Simulation summary

rVV10 run on delta-gallium(II) selenide (space group P6₃mc), +1% [112̄0] uniaxial strain finished: theoretical band gap = 0.25 eV; vs experimental value: GaSe (P63mc): band gap 3.5 eV (film, 1 layer, 77 K, scanning tunnelling spectroscopy)
HSE run on orthorhombic intermetallic Nb₅In₃ (space group Cmmm) finished: formation energy = -0.07 eV/atom